Calculations on alpha-gallium germanium telluride with Slack's formula on r²SCAN+rVV10's elastic constants yield a κ$_{L}$ (Slack, 300 K) of 3.7 W/mK.
Calculations on ZrCu2Cd (Fm-3m) with DFT (r2SCAN) yield a ΔE$_{f}$ of -0.2 eV atom⁻¹.
Calculations on B1 lanthanum monoselenide with r²SCAN+rVV10, quasi-harmonic to first order yield an average linear CTE at 300 K (r2SCAN) of 10.1 10⁻⁶/K, a mean α$_{L}$ (r²SCAN, 300–1000 K) of 10.6 10⁻⁶/K, a r2SCAN-calculated mean Grüneisen constant at 300 K of 1.57 and a r2SCAN thermal pressure coefficient at 300 K of 2.26 MPa/K.
With hybrid DFT (HSE06), we obtain for Rb₂KAu₃Sb₂ (R3̄m, No. 166) a theoretical VBM–CBM gap of 1.6 eV.
With hybrid DFT (HSE06), we obtain for AsLiSr (Pnma) a theoretical VBM–CBM gap of 1.7 eV.
Calculations on massicot (plumbous oxide) with DFT (r2SCAN) yield a ΔE$_{f}$ of -1.2 eV atom⁻¹. Experiment gives PbO (Pbcm) a formation enthalpy of -217.3 kJ/mol (at 298 K).
Calculations on CaHISe (Ima2) with DFT (r2SCAN) yield a volume per atom of 30 Å^3/atom.
With DFT (PBEsol), we obtain for double perovskite barium indium niobate (remark: without LO-TO splitting) a maximum zone-center phonon frequency (no LO-TO splitting) of 793 cm⁻¹.
Calculations on CsHNb$_{2}$O$_{5}$ (Pna2$_{1}$) (no spin) with DFT (r2SCAN) yield a ΔE$_{f}$ of -2.4 eV atom⁻¹.
Calculations on ordered Rb$_{1.25}$Na$_{1.75}$LuF$_{6}$ (P2) (compare: mixture) with DFT-LDA yield a theoretical LDA band gap of 5.65 eV.
With r²SCAN, from the optical spectrum, we obtain for O$_{3}$RaTa (Pm$\bar{3}$m) a plasma frequency of the conduction electrons of 4.76 eV.
Calculations on Ag2ZnI4 (I-4) with r²SCAN+rVV10 yield a magnetic moment of 0.0 μB/atom.
With r²SCAN+rVV10, we obtain for LaLiS$_{2}$ (R$\bar{3}$m) (remark: without LO-TO splitting) a maximum zone-center phonon frequency (no LO-TO splitting) of 281 cm⁻¹.
With r²SCAN+rVV10, we obtain for TaBO4 (I41/amd) a minimum optical phonon frequency at q = 0 of 155 cm⁻¹ and a top of the phonon spectrum at Γ with the LO–TO correction applied of 1171 cm⁻¹.
With hybrid DFT (HSE06), we obtain for Cd$_{2}$O$_{6}$SbY (R3) a theoretical VBM–CBM gap of 3.4 eV.
With DFT (r2SCAN), we obtain for AuBiCa (P$\bar{6}$2m) a volume per atom of 26 Å^3/atom. When AuBiCa (F-43m) is measured, the volume is 26.80 Å³/atom (diffraction).